{"compound": "potassium yttrium sulfide KYS₂", "space_group": "R3̄m, #166", "method": "DFT (PBE)", "atomic volume [Å³ per atom]": 26.0, "experimental value": "volume 25.54 Å³/atom (293 K, diffraction)"}
{"compound": "HfZrNb₃CN₄", "space_group": "Imm2, #44", "method": "DFT (PBE)", "atomic volume [Å³ per atom]": 11.4}
{"compound": "beta-Si₃N₄", "space_group": "P6₃/m, #176", "system": "started as P63/m", "method": "vdW-DF-C09", "atomic volume [Å³ per atom]": 10.6, "experimental value": "volume 10.40 Å³/atom (295 K, diffraction)"}
{"compound": "Pb₂SbVO₆", "space_group": "Pmm2, #25", "method": "DFT (PBEsol)", "atomic volume [Å³ per atom]": 14.4}
{"compound": "lead zirconium tin oxide Pb₂ZrSnO₆", "space_group": "P4/mmm, #123", "method": "DFT (PBE)", "atomic volume [Å³ per atom]": 14.3}
{"compound": "SnSiO4", "space_group": "P21", "method": "DFT (PBE)", "atomic volume [Å³ per atom]": 18.5}
{"compound": "intermetallic RuCoPtNi", "space_group": "Pmm2, #25", "method": "DFT (PBEsol)", "atomic volume [Å³ per atom]": 12.3}
{"compound": "cesium silver yttrium fluoride Cs₂AgYF₆", "space_group": "P4/mmm, #123", "system": "P4/mmm order with 67% unlike pairs", "method": "DFT-LDA", "atomic volume [Å³ per atom]": 18.4}
{"compound": "L10 AlMn", "method": "DFT (PBEsol)", "atomic volume [Å³ per atom]": 12.9}
{"compound": "iron aluminum hydride Fe₃AlH", "space_group": "Pm3̄m, #221", "method": "LAK", "remark": "doubtful", "atomic volume [Å³ per atom]": 10.7}
{"compound": "strontium zirconium oxide SrZrO₃", "space_group": "Amm2, #38", "method": "SevenNet-l3i5 (machine-learned potential)", "atomic volume [Å³ per atom]": 14.9, "experimental value": "SrZrO3 (Pnma): volume 13.79 Å³/atom (diffraction)"}
{"compound": "niobium platinum sulfide NbPtS₄", "space_group": "P2/m, #10", "method": "GFN1-xTB (tight binding)", "atomic volume [Å³ per atom]": 16.3}
{"compound": "sodium calcium phosphide NaCaP", "space_group": "P6̄2m, #189", "method": "DFT (PBEsol)", "atomic volume [Å³ per atom]": 22.2}
{"compound": "ordered Nb₄NiSn₀.₅Si₀.₅", "space_group": "P422, #89", "system": "+2.25% biaxial strain in the (110) plane", "method": "PET-MAD-S 1.6 (machine-learned potential)", "atomic volume [Å³ per atom]": 17.3}
{"compound": "β-HGaO₂", "system": "+2% biaxial strain in the (001) plane", "method": "PET-OMat-S (machine-learned potential)", "atomic volume [Å³ per atom]": 8.5, "experimental value": "unstrained HGaO2 (Pnma): volume 8.22 Å³/atom (293 K, diffraction)"}
{"compound": "magnesium oxide MgO", "system": "+4.5% biaxial strain in the (111) plane", "method": "PET-OMat-S+D3(BJ) (machine-learned potential)", "atomic volume [Å³ per atom]": 10.0, "experimental value": "unstrained MgO (Fm-3m): volume 9.33 Å³/atom (298 K, diffraction)"}
{"compound": "A15 V3Si", "space_group": "Pm-3n", "system": "+1.5% biaxial strain in the (001) plane", "method": "SevenNet-0 (machine-learned potential)", "atomic volume [Å³ per atom]": 13.2, "experimental value": "unstrained V3Si (Pm-3n): volume 13.03 Å³/atom (diffraction)"}
{"compound": "Mg₂GeO₂Se₂", "space_group": "Cm, #8", "method": "DFT (PBEsol)", "atomic volume [Å³ per atom]": 20.0}
{"compound": "ordered PbSe₀.₆Te₀.₄", "space_group": "C2/m, #12", "system": "+1% biaxial strain in the (001) plane", "method": "GFN1-xTB (tight binding)", "atomic volume [Å³ per atom]": 27.7}
{"compound": "iron nickel oxide FeNiO₂", "space_group": "Fd3̄m, #227", "method": "PET-OMat-S (machine-learned potential)", "remark": "not the ground state", "atomic volume [Å³ per atom]": 10.0}
{"compound": "intermetallic EuAu₄Sn₂", "space_group": "I4/mcm, #140", "method": "PBE+U", "atomic volume [Å³ per atom]": 23.7}
{"compound": "zirconium tantalum niobium nitride ZrTaNb₂N₄", "space_group": "P3m1, #156", "method": "SevenNet-l3i5 (machine-learned potential)", "atomic volume [Å³ per atom]": 11.2}
{"compound": "ordered Mg₀.₅Zn₀.₅O", "space_group": "Pmma, #51", "system": "+1% biaxial strain in the (100) plane", "method": "MACE-MPA-0+D3(BJ) (machine-learned potential)", "atomic volume [Å³ per atom]": 11.4}
{"compound": "ordered Ba₀.₅Sr₀.₅HfO₃", "space_group": "Fm3̄m, #225", "method": "DFT-LDA", "atomic volume [Å³ per atom]": 13.5}